DFT results

Sc8C2O (C2/m), (110) surface, 11.2 Å film
functional: HSEsol
computed energy gap: 0.00 eV

Co4Ga3Ge (cobalt gallium germanide) (P4/mmm)
functional: HSE12
computed energy gap: 0.00 eV

Ti2Al, (010) film, about 9 Å thick
functional: HISS
computed energy gap: 0.00 eV

RbMgSbBr6 (P312)
functional: HSEsol
computed energy gap: 3.75 eV

ZrReSe4 (zirconium rhenium selenide) (C2/m)
functional: HSE
computed energy gap: 0.00 eV

TiTa2WN4 (titanium tantalum tungsten nitride) (P3m1), (11-20) facet, 4.3 Å film
functional: HSE
computed energy gap: 0.00 eV

Pt-Au compound Pt2Au3 (R-3m)
functional: SG4
computed energy gap: 0.00 eV

B2 DyAl
functional: HSE
computed energy gap: 0.00 eV

C14 Laves phase ScTc2 (P63/mmc), (10-10) surface, 9.0 Å film
functional: r2SCAN+SOC
computed energy gap: 0.00 eV
measured: bulk ScTc2 (P63/mmc): band gap = 0 eV (a metal, no gap)

Ca4N2BrI (11-20) surface (R-3m), 9.3 Å film
functional: HISS+SOC
computed energy gap: 2.22 eV

Zr-Ni-Sn compound ZrNi2Sn (Fm-3m), (110) facet, 6.6 Å film
functional: BEEF-vdW
computed energy gap: 0.00 eV
measured: bulk ZrNi2Sn (Heusler, Fm-3m): band gap = 0 eV (a metal, no gap)

Mg2SnSiP4 (I-4), (100) surface, 8.7 Å film
functional: HSE
computed energy gap: 1.61 eV

SnMoS3Se (C2/m), sheet, 1 layer
functional: rVV10
computed energy gap: 0.00 eV

Ta-Nb-Mo compound Ta2NbMo3 (P4/mmm)
functional: GGA-PBEsol
computed energy gap: 0.00 eV

CuCd2InSe4 (Cm), (010) surface, 4.2 Å film
functional: HSE
computed energy gap: 2.27 eV
measured: bulk CuCd2InSe4 (alloy, F-43m): band gap = 1.05 eV

Zn4PS2Cl (I4/mmm)
functional: r²SCAN
computed energy gap: 0.00 eV

InAl3SbAs3 (Pmm2)
functional: HSE
computed energy gap: 1.49 eV

VAlO3 (P21/m)
functional: PBEsol+U
remark: not the ground state
computed energy gap: 1.80 eV

Sr-Mg-La compound SrMg6La5, slab model of the (001) surface, about 8 Å thick ({110} on the underlying cubic axes), with Lu for the outermost La
functional: LDA (VWN)
computed energy gap: 0.00 eV

Mn-Co-Ga compound MnCo5Ga2 (I4/mmm)
functional: HISS
computed energy gap: 0.00 eV

La2GeI2 (C2/m)
functional: PBE0
computed energy gap: 1.37 eV

Pu-Pt compound Pu2Pt (Pnma), (001) facet, 13.8 Å film
functional: GGA-PBEsol
computed energy gap: 0.00 eV

BaCoF6 (barium cobalt fluoride) (R-3m), (11-20) facet, 3.6 Å film
functional: r2SCAN+rVV10
computed energy gap: 0.88 eV

Ga4SbAs3 (Cm)
functional: HSE
computed energy gap: 0.51 eV
measured: GaAs0.75Sb0.25 (alloy, F-43m): band gap = 1.08 eV (film, 300 K, photoemission)

SrAuP (I-4m2), (100) surface, 4.3 Å film
functional: TASK
remark: doubtful: so small a gap may close between the k-points
computed energy gap: 0.07 eV

Pt8Zn4SiGe3 (Cm)
functional: GGA-PBEsol
computed energy gap: 0.00 eV

B2PAs (110) surface (I-42d), 9.8 Å film
functional: HSE
computed energy gap: 1.21 eV

NiAs-type aluminium phosphide (11-20) surface, 8.9 Å film
functional: HSE
computed energy gap: 0.00 eV
measured: bulk AlP (F-43m): band gap = 2.49 eV (300 K, indirect)

Ru-Ir-Co compound RuIr2Co (P4/mmm), (110) facet, 5.7 Å film
functional: r²SCAN
remark: doubtful
computed energy gap: 0.00 eV

Nb-Ru compound Nb7Ru (I4/mmm), (100) facet, 6.9 Å film
functional: HSE12s
computed energy gap: 0.00 eV

NbO (niobium monoxide) (Pm-3m)
functional: HSE
computed energy gap: 0.00 eV
measured: band gap = 0 eV (a metal, no gap)

MoRu2Si (molybdenum ruthenium silicide) (P4/mmm), (110) facet, 8.1 Å film
functional: HSE
computed energy gap: 0.00 eV